First-principles data

We ran HSEsol on Ba2V3O9 (P21) (+0.75% uniaxial strain along [001]) and found that its magnetic moment is 0.07 μB per atom.
We ran SevenNet-0 (machine-learned potential) on HfPd2P2 (P-3m1, no. 164) and found that its elastic constant C44 is 38.01 GPa, its Poisson's ratio (Hill average) is 0.415, its longitudinal speed of sound in a polycrystal is 4.542 km/s, its transverse speed of sound in a polycrystal is 1.727 km/s and its elastic Debye temperature is 228.9 K.
When pyrochlore Lu2V2O7 (Fd-3m, no. 227) (at 3 GPa) is calculated with revTPSS, the magnetic moment is 0.18 μB per atom. Experimentally, Lu2V2O7 (Fd-3m) has a net moment of 0.176 μB/atom (at 5 K, by magnetisation measurements, on a polycrystal).
We ran r2SCAN meta-GGA on LaCuAlSi2 (I4mm, no. 107) (on the lattice of LaPtAlSi2) and found that its resistivity times mean free path, ρλ (along c) is 51.74 10⁻¹⁶ Ω m².
We ran r2SCAN meta-GGA on Sr2YScAg4Zn2 (C222, no. 21) (remark: without LO-TO splitting) and found that its highest zone-center phonon is 195 cm⁻¹.
We ran DFT (PBEsol) on BeHgCd2S4 (R3m, no. 160) and found that its formation energy is -0.54 eV per atom.
When BaAuNiAs2 (I-4m2, no. 119) is calculated with PBEsol+DMFT, the largest lasting moment of a d shell in the paramagnet is 0.187 μB, the largest instantaneous moment of a d shell is 1.009 μB and the mass enhancement of the quasiparticles is 1.381.
We ran DFT-LDA on In2CO (P-4m2) and found that its density of states within about 0.2 eV of the Fermi level is 0.098 states/eV per atom.